orthorhombic AgNpPb2S5 (#36)
functional: r²SCAN+rVV10
E_hull: 70 meV atom⁻¹
atomization energy per atom: 4.17 eV/atom
density ρ: 7.01 g/cm³
formation energy per atom including spin-orbit coupling: -0.822 eV/atom

La2CoN3 (Immm)
functional: DFT (r2SCAN)
volume per atom: 14.8 Å³ per atom

orthorhombic Ba2GaS5Sc (#36)
functional: r²SCAN+rVV10
second-order elastic constant C44: 19.7 GPa
second-order elastic constant C55: 41.0 GPa
second-order elastic constant C66: 33.0 GPa

monoclinic Nb12O33Se (#5)
functional: DFT (r2SCAN)
average electron effective mass: 1.20 m0

tetragonal Ba2Bi3P2Sr5 (#139)
functional: r²SCAN+rVV10
lightness (L*): 65
colour parameter a*: -3
b* (CIELAB color): -4
CIELAB chroma C*: 5

orthorhombic Ag4BrCl2F (#31)
functional: r²SCAN+rVV10 shifted to the HSE06 gap
calculated onset energy in excess of the band gap Eg: 1.35 eV
direct absorption onset at α = 10 μm⁻¹: 3.94 eV
direct absorption coefficient at 589 nm: 0.00 per μm
ideal PCE at 0.5 μm absorber thickness (direct transitions only): 1.2 %

SrZn2Ti2O7 (Imm2)
functional: DFT (r2SCAN)
average electron effective mass: 3.70 m0

tetragonal GaIr4Nb3 (#123)
functional: DFT (r2SCAN)
ρλ product along the least favorable axis: 13.8 ×10⁻¹⁶ Ω m²

trigonal Br6LaPbRb (#163)
functional: r²SCAN+rVV10
energy separation ΔE to the next valence band: 0.00 eV

monoclinic IrSb2 (#14)
functional: DFT (r2SCAN)
ΔHf: -0.43 eV/atom

hexagonal Ba3H8Mg (#186)
functional: DFT (r2SCAN)
Mg–H nearest-neighbor distance: 2.03 Å
Ba–H nearest-neighbor distance: 2.54 Å

monoclinic GeLa4S2Se (#10)
functional: r²SCAN+rVV10
principal component of the electric field gradient at the germanium site: 0.54 ×10²¹ V/m²
(Vxx − Vyy)/Vzz at the Ge site: 0.90
magnitude of the Ge quadrupole coupling constant: 2.55 MHz
Ge NQR frequency ν_NQR (highest line): 0.395 MHz
principal component of the electric field gradient at the selenium site: -2.36 ×10²¹ V/m²
(Vxx − Vyy)/Vzz at the Se site: 0.57

Y2ScAs3 (I4/mmm)
functional: DFT (r2SCAN)
K0: 83 GPa

orthorhombic BaNiO5Sm2 (#71)
functional: hybrid DFT (HSE06)
remark: 4f moments left out
max. abs. magnetic moment per Ni atom (within atomic spheres): 1.64 μ_B

tetragonal Ga2Rh4ScY (#123)
functional: DFT (r2SCAN)
orbital-resolved DOS at EF for Y 4d (eV⁻¹ per Y atom): 0.16
orbital-resolved DOS at EF for Sc 3d (eV⁻¹ per Sc atom): 0.15
orbital-resolved DOS at EF for Rh 4d (eV⁻¹ per Rh atom): 0.12
orbital-resolved DOS at EF for Ga 4s (eV⁻¹ per Ga atom): 0.003
orbital-resolved DOS at EF for Ga 4p (eV⁻¹ per Ga atom): 0.16

monoclinic FeO12Pu3Rb2 (#12)
functional: DFT (r2SCAN)
absolute local spin moment on Fe including SOC: 3.70 μ_B
total spin magnetic moment with spin-orbit coupling: 9.70 μB per formula unit

monoclinic Cl5CuNp (#15)
functional: r²SCAN+U+rVV10
volume per atom: 28.1 Å³ per atom

monoclinic ClGdO3Ti (#12)
functional: DFT (r2SCAN)
electron effective mass me* along the b direction: 2.4 m0
electron effective mass along the a axis: 27 m0

orthorhombic FrNbS3 (#62)
functional: r²SCAN+rVV10
Nb 4d orbital occupancy per atom: 3.8
S 3p orbital occupancy per atom: 4.6
DOS-weighted average of E − E_VBM over occupied S 3p states: -1.81 eV

tetragonal AlAu12In3 (#123)
functional: DFT (r2SCAN)
ΔHf: -0.13 eV/atom

BaYbI4 (P2/m)
functional: r²SCAN+rVV10 shifted to the HSE06 gap
long-wavelength refractive index: 1.86
electronic part of the relative permittivity (εel): 3.44
n(589 nm): 1.91
long-wavelength birefringence: 0.067
birefringence at 589 nm: 0.096
V-number: 15

monoclinic VF4 (vanadium(IV) fluoride) (#15)
functional: r²SCAN+U+rVV10
volume per atom: 12.5 Å³ per atom
lab value: VF4 (P21/c): volume 12.83 Å³/atom (diffraction)

orthorhombic AlPt2Sr2 (#43)
functional: DFT (r2SCAN)
imaginary part of the dielectric constant due to interband transitions at 0.5 eV: 72
imaginary part of the dielectric constant due to interband transitions at 0.75 eV: 43
imaginary part of the dielectric constant due to interband transitions at 1 eV: 40
imaginary part of the dielectric constant due to interband transitions at 1.25 eV: 29
imaginary part of the dielectric constant due to interband transitions at 1.5 eV: 20
imaginary part of the dielectric constant due to interband transitions at 2 eV: 12

orthorhombic Co2Fe3Pt3 (#71)
functional: DFT (r2SCAN)
average volume of iron atoms by Bader partitioning: 10.1 Å^3
average volume of cobalt atoms by Bader partitioning: 10.7 Å^3
average volume of platinum atoms by Bader partitioning: 17.8 Å^3